DFT results

* ScMgTl [P63/mmc]: DFT (r2SCAN) (remark: the magnetic order is undecided) max. atomic moment 0.15 Bohr magnetons, magnetic polarization J 0.00 T, absolute DOS spin polarization at E$_{F}$ 0.0 %, min(E$_{non}$-FM) − E$_{FM}$ -2 meV per magnetic atom
* CrSrKF$_{6}$ [R3]: r2SCAN+U (remark: the magnetic order is undecided) max. atomic moment 2.41 Bohr magnetons, magnetic polarization J 0.23 T, min(E$_{non}$-FM) − E$_{FM}$ -0.2 meV per magnetic atom
* ZnAgNa$_{2}$F$_{6}$ [P2$_{1}$/c]: DFT (r2SCAN) max. atomic moment 0.56 Bohr magnetons, magnetic polarization J 0.00 T, min(E$_{non}$-FM) − E$_{FM}$ -3 meV per magnetic atom
* CoMn2TcO6 [P21/c]: r2SCAN+U max. atomic moment 3.53 Bohr magnetons, magnetic polarization J 0.88 T, absolute DOS spin polarization at E$_{F}$ 100 %, min(E$_{non}$-FM) − E$_{FM}$ -37 meV per magnetic atom
* Be$_{2}$Pd$_{3}$Np [P6/mmm]: DFT (PBE) max. atomic moment 3.85 Bohr magnetons, magnetic polarization J 0.55 T, absolute DOS spin polarization at E$_{F}$ 65 %, min(E$_{non}$-FM) − E$_{FM}$ 2 meV per magnetic atom
* Ru$_{4}$MnSi$_{3}$ [P4/mmm]: DFT (PBE) max. atomic moment 3.10 Bohr magnetons, min(E$_{non}$-FM) − E$_{FM}$ -62.9 meV per magnetic atom
* TcRb$_{2}$I$_{6}$ [Fm$\bar{3}$m]: DFT (r2SCAN) max. atomic moment 2.38 Bohr magnetons, magnetic polarization J 0.00 T, min(E$_{non}$-FM) − E$_{FM}$ -12 meV per magnetic atom
* FeV$_{2}$B$_{6}$ [R$\bar{3}$m]: DFT (r2SCAN) max. atomic moment 2.84 Bohr magnetons, magnetic polarization J 0.00 T, absolute DOS spin polarization at E$_{F}$ 0.0 %, min(E$_{non}$-FM) − E$_{FM}$ -13 meV per magnetic atom
* CsMoF4 [P1]: DFT (r2SCAN) max. atomic moment 1.19 Bohr magnetons, magnetic polarization J 0.00 T
* BiGd$_{2}$ [I4/mmm]: DFT (r2SCAN) max. atomic moment 7.69 Bohr magnetons, magnetic polarization J 2.04 T, absolute DOS spin polarization at E$_{F}$ 23 %, min(E$_{non}$-FM) − E$_{FM}$ 68 meV per magnetic atom
* Pd$_{3}$MnO$_{4}$ [Cmmm]: r2SCAN+U max. atomic moment 4.04 Bohr magnetons, magnetic polarization J 0.00 T, min(E$_{non}$-FM) − E$_{FM}$ -14 meV per magnetic atom
* CuPb$_{2}$Li$_{2}$B$_{4}$O$_{10}$ [C2/c]: DFT (r2SCAN) (remark: the magnetic order is undecided) max. atomic moment 0.68 Bohr magnetons, magnetic polarization J 0.00 T, min(E$_{non}$-FM) − E$_{FM}$ 0.0 meV per magnetic atom
* FeKP [P4/nmm]: DFT (r2SCAN) max. atomic moment 2.64 Bohr magnetons, magnetic polarization J 0.00 T, absolute DOS spin polarization at E$_{F}$ 0.0 %, min(E$_{non}$-FM) − E$_{FM}$ -240.7 meV per magnetic atom
* VIrSi [Pnma]: DFT (r2SCAN) max. atomic moment 1.80 Bohr magnetons, magnetic polarization J 0.00 T, absolute DOS spin polarization at E$_{F}$ 0.0 %, min(E$_{non}$-FM) − E$_{FM}$ -110.4 meV per magnetic atom
* AuUS [P4/nmm]: DFT (PBE) max. atomic moment 2.25 Bohr magnetons, magnetic polarization J 0.54 T, absolute DOS spin polarization at E$_{F}$ 68 %, min(E$_{non}$-FM) − E$_{FM}$ 16 meV per magnetic atom
* Co$_{3}$Mn [Pm$\bar{3}$m]: DFT (r2SCAN) max. atomic moment 3.49 Bohr magnetons, magnetic polarization J 2.24 T, absolute DOS spin polarization at E$_{F}$ 61 %, min(E$_{non}$-FM) − E$_{FM}$ 95.2 meV per magnetic atom [measured: Co0.75Mn0.25 (alloy, Fm-3m): ordered moment = 0.6 μB (for Co, average moment), saturation moment per atom = 0.5 μB (magnetisation)]